Computed values

* CsInTe2 (C2/c): PBE0 calculated direct gap E_g^dir 2.91 eV
* monoclinic tin selenohypodiphosphate (Sn2P2Se6) (#14): HSE06+D3 calculated direct gap E_g^dir 1.72 eV; vs experimental value: band gap 1.73 eV (single crystal)
* zirconium nickel tin half-Heusler: LAK calculated direct gap E_g^dir 1.35 eV; vs experimental value: smallest direct gap 1.0 eV (half-Heusler, single crystal, optical reflectivity with Kramers-Kronig analysis)
* ilmenite nickel titanate (#148): PBE0 calculated direct gap E_g^dir 5.18 eV